Ag2GaBO4 (I-4) by MACE-MPA-0 (machine-learned potential) → volume 11.7 Å³ per atom
lanthanum monogermanide (LaGe) (P2_1/m, no. 11) by PET-MAD-S 1.6 (machine-learned potential) → volume 26.7 Å³ per atom; vs experiment: LaGe (Cmcm): volume 26.46 Å³/atom (diffraction)
IrRu8 (C2/m, no. 12) by PET-OMat-S (machine-learned potential) → volume 13.9 Å³ per atom
PbMn2I6 (C2/m, no. 12) by SevenNet-l3i5+D3(BJ) (machine-learned potential) → volume 35.8 Å³ per atom